Computed values

tetragonal RuMnCaGe2 (I-4m2), spins parallel by TM => theoretical band gap 0.0 eV
PbBi2S4 (R-3m), -3% biaxial strain in the (0001) plane by AK13 => theoretical band gap 1.8 eV
trigonal ZrHf4S6Se4 (P3m1), at 2 GPa by HLE16 => theoretical band gap 0.8 eV
monoclinic ordered GaSe0.5S0.5 (P2/m), -0.5% uniaxial strain along [010] by PBEsol => theoretical band gap 1.3 eV
monoclinic TaNa3F8 (C2/c), -2% biaxial strain in the (100) plane by B1WC => theoretical band gap 6.8 eV
tetragonal Ru3WNb2Ti2 (P4mm), P4mm order with 33% unlike pairs by HSE12s => theoretical band gap 0.0 eV
rhombohedral BiScSeTe2 (R-3m) by HSE06+D3(BJ) => theoretical band gap 0.5 eV
tetragonal TiCaO3 perovskite, -3% biaxial strain in the (001) plane by r2SCAN => theoretical band gap 2.8 eV [experimental value: unstrained TiCaO3 (orthorhombic, Pnma): band gap 3.6 eV]
rhombohedral SnBaO3 (R-3), at 20 GPa by mBEEF => theoretical band gap 4.0 eV [experimental value: SnBaO3 (perovskite, Pm-3m) at ambient pressure: band gap 3.0 eV (approximate)]
hexagonal Ga2NiHf6 (P-62m), -0.5% uniaxial strain along [0001] by LDA => theoretical band gap 0.0 eV
orthorhombic In2NaBr3 (Immm) by HSE06 => theoretical band gap 2.3 eV
orthorhombic Cd5Mg2O7 (Imm2) by r2SCAN => theoretical band gap 0.7 eV
orthorhombic ordered Sn0.5Si0.5C3 (Amm2), +1% uniaxial strain along [010] by LDA => theoretical band gap 0.0 eV
C3H20Cl2N2O5Pt (P-1), at 1 GPa by GW (G0W0 from r2SCAN) => theoretical band gap 4.7 eV
tetragonal Zn3Ni2W (P4/mmm) by HSE06 => theoretical band gap 0.0 eV
trigonal Sn2WS2Se4 (P3m1), at 3 GPa by rev-vdW-DF2 => theoretical band gap 0.0 eV
trigonal GaSnAgF6 (P3) by vdW-DF3-opt1 => theoretical band gap 3.5 eV
hexagonal PdTe (P63mc) by HSEsol (remark: doubtful: it relaxed to a cell whose proportions differ from the given one's by over 8%) => theoretical band gap 0.0 eV [experimental value: PdTe (P63/mmc): band gap 0 eV (a metal, no gap)]
tetragonal LuY4P5 (I4/m) by r2SCAN => theoretical band gap 0.0 eV
TiPt2S5Se (Cm), +1.5% uniaxial strain along [100] by HSE06+D3(BJ) => theoretical band gap 1.4 eV
YSc4GaN6 (P3m1) by TPSSh => theoretical band gap 0.9 eV
hexagonal PtZrSi (P-62m) by LAK => theoretical band gap 0.0 eV
orthorhombic PdNa2Se2 (Cmc21) by r2SCAN => theoretical band gap 0.9 eV
orthorhombic VGe2 (Fddd) by r2SCAN+rVV10 => theoretical band gap 0.0 eV